{"compound": "MoCo2B4", "space_group": "Immm", "method": "PBEsol", "DOS within ~0.2 eV of EF [states/eV per atom]": 0.264}
{"compound": "HgPtSb", "space_group": "P4/nmm", "system": "at p = 1.5 GPa", "method": "r2SCAN", "remark": "doubtful", "DOS within ~0.2 eV of EF [states/eV per atom]": 0.420}
{"compound": "W3Mo5N8", "space_group": "Cm", "system": "+1.5% axial strain in the [001] direction", "method": "PET-OMat-S (machine-learned potential)", "energy relative to the unstrained structure [meV per atom]": 3.446, "σ (uniaxial, tension positive) [GPa]": 7.212}
{"compound": "wurtzite GaSb", "space_group": "P63mc", "system": "on the lattice of AlSb", "experimental value": "unstrained GaSb (F-43m): Poisson's ratio 0.248 (isotropic average of measured elastic constants), longitudinal speed of sound 4.26 km/s (298 K), transverse speed of sound 2.52 km/s, Debye temperature 266 K (referred to 0 K)", "method": "PBE", "remark": "doubtful", "second-order elastic constant C44 [GPa]": 22.53, "Poisson's ratio (Hill)": 0.257, "polycrystalline longitudinal sound velocity [km s⁻¹]": 3.852, "speed of sound (shear waves, polycrystal) [km s⁻¹]": 2.203, "θD from elastic constants [K]": 234.3}
{"compound": "Cu2CdSnO4", "space_group": "P-3m1", "system": "biaxially strained by +1.5% in the (0001) plane", "method": "PET-OMat-S (machine-learned potential)", "energy relative to the unstrained structure [meV per atom]": 2.497, "average in-plane normal stress (+ tensile, − compressive) [GPa]": 1.744}
{"compound": "Mg3ZnO4", "space_group": "Pm-3m", "system": "biaxially strained by -0.8% in the (001) plane", "method": "HSE06@PBE", "computed lowest direct bandgap [eV]": 4.930}
{"compound": "GeHf2O6", "space_group": "C222", "method": "HSE06@PBE", "computed lowest direct bandgap [eV]": 6.206}
{"compound": "PrFe2GaBi", "space_group": "I4mm", "method": "LDA", "remark": "4f moments left out", "net magnetic moment μ [μ_B/atom]": 0.3}
{"compound": "CoCu2", "space_group": "Fm-3m", "method": "r2SCAN", "computed band gap [eV]": 0.0}
{"compound": "Sn2GeSiO8", "space_group": "C2", "system": "biaxially strained by +1.5% in the (100) plane", "method": "HSE06@PBE", "computed lowest direct bandgap [eV]": 4.451}
{"compound": "CuAu-ordered InGaSb2", "space_group": "P-4m2", "system": "-2.4% uniaxial strain along [100]", "method": "MACE-MPA-0 (machine-learned potential)", "remark": "without LO-TO splitting", "top zone-centre optical mode [cm^-1]": 196}
{"compound": "bcc platinum", "method": "EAM (force field)", "E − E_fcc [meV per atom]": 57.11}
{"compound": "Li14Co2O9", "space_group": "P-3", "method": "r2SCAN", "maximum spin magnetic moment on a single atom [μB]": 2.530}
{"compound": "Au5Ag6In3", "space_group": "P3m1", "method": "SevenNet-0 (machine-learned potential)", "volume [A^3/atom]": 19}
{"compound": "Ga5Al3N8", "space_group": "P3m1", "method": "PBE", "density [g/cm^3]": 4.957, "average nearest-neighbor distance [Å]": 1.931, "lattice parameter along the a axis [Å]": 3.183, "c-axis length [Å]": 20.67, "mean bond length between the Ga site and its 4 nearest neighbours [Å]": 1.961}
{"compound": "Zr3GeO8", "space_group": "I-42m", "method": "PBEsol", "computed lowest direct bandgap [eV]": 4.202}